Simulation summary

HSE06 predicts that orthorhombic NiCu2 in Cmcm has an enthalpy of formation of 0.10 eV/atom.
HSE06 gives monoclinic Ag2HgSiSe2Te2 in Pm (-2.4% uniaxial strain along [001]) a theoretical smallest direct gap of 0.583 eV.
r²SCAN predicts that rhombohedral LiTiPb2O6 in R3 has an average volume per atom of 12.6 Å³/atom.
r²SCAN gives monoclinic Ti3N2O in C2/m (on the lattice of Ti3C2O) a bulk modulus B of 221 GPa.
SCAN+rVV10 gives rhombohedral NbMoSi3C5 in R3m (remark: doubtful: it includes the strain energy of another functional's geometry) an enthalpy of formation of 0.10 eV/atom.
r²SCAN gives Zn2InSb2 in Fmm2 an average volume per atom of 25.7 Å³/atom.
SCAN+rVV10 predicts that Y2Pt10Al3Ga in Amm2 (remark: doubtful: it includes the strain energy of another functional's geometry) has an enthalpy of formation of -1.18 eV/atom.
HSE06 gives monoclinic La3Ru2Pb3 in C2/m an enthalpy of formation of -0.56 eV/atom.
PBEsol predicts that trigonal In3Y4BN8 in P3m1 has an average volume per atom of 15.7 Å³/atom.
r²SCAN predicts that MgMn2Hg2Te5 in Cm (no spin) has an average volume per atom of 30.0 Å³/atom.
LDA gives C49 hafnium digermanide (remark: doubtful: it includes the strain energy of another functional's geometry) an enthalpy of formation of -0.57 eV/atom.
evGW0@r²SCAN predicts that tetragonal cupric sulfate in I-4 (on the lattice of AgSO4) (remark: doubtful: the cells may be in different spin or electronic states, so their differences needn't come from the stated change) has a theoretical VBM–CBM gap of 4.70 eV.
PBEsol gives cubic RuVCoGa in F-43m a N(E) within ~0.2 eV of EF of 0.900 states/eV per atom, an average Fermi velocity of 1.818 10⁵ m/s, a spin polarization near the Fermi level of 79.47 % and a maximum atom-resolved spin moment of 0.668 μ_B.
HSE12s predicts that cubic CuSn2 in Fm-3m (on the lattice of IrSn2) (remark: doubtful) has a N(E) within ~0.2 eV of EF of 0.410 states/eV per atom and an average Fermi velocity of 12.55 10⁵ m/s.
PBEsol+DMFT predicts that monoclinic HfMoSn2S8 in C2/m has a largest long-lived d-shell local moment in the paramagnetic state of 1.178 μ_B and a highest instantaneous on-site magnetic moment of the d electrons of 2.047 μ_B.
r²SCAN gives Pb2Zn2Se3Te in C2 a theoretical VBM–CBM gap of 1.05 eV.
HLE17 predicts that monoclinic Sn4Se3Te in Pm (on the lattice of Ge4Se3Te) has a theoretical smallest direct gap of 0.751 eV.
r²SCAN+D3(BJ) gives monoclinic C8H7SbTe2 in P21 a D_calc of 3.163 g/cm3, an average nearest-neighbour interatomic distance of 1.312 Å, a lattice parameter along the a axis of 3.784 Å, a unit cell dimension b of 11.31 Å, a cell length c of 11.87 Å and a cell angle beta (conventional cell) of 97.14 degrees.
r²SCAN predicts that rhombohedral Ba2ScBiO6 in R-3 has a me* of 0.53 m_e.
When C23H11F5O2S2 (P-1) is measured, a = 8.326, b = 9.951, c = 12.787 Å (293 K, X-ray diffraction, on the paper's own axes). rVV10 gives C23H11F5O2S2 in P-1 (at 1 GPa) a lattice parameter along the a axis of 7.956 Å, a unit cell dimension b of 9.682 Å, a cell length c of 12.11 Å, a D_calc of 1.860 g/cm3, an average nearest-neighbour interatomic distance of 1.262 Å and a minimum distance from C to its nearest neighbors of 1.082 Å.
Experimentally, Ba2CuB2O6 (Pnma) has a volume of 14.30 Å³/atom (diffraction). r²SCAN predicts that rhombohedral Ba2CuB2O6 in R-3m has an average volume per atom of 12.4 Å³/atom.
WC gives orthorhombic NbCu2CoAl2 in Pmma (+2% uniaxial strain along [010]) a N(E) within ~0.4 eV of EF of 0.586 states/eV per atom.
PBEsol+D3 predicts that orthorhombic InGaS3 in Cmc21 (+2.4% biaxial strain in the (010) plane) (remark: doubtful) has a hole effective mass mh* harmonically averaged over directions of 0.777 m_e.
PBEsol gives tetragonal FeCo2Rh in I-4m2 a μ_orb of the most magnetic element of 0.055 μ_B.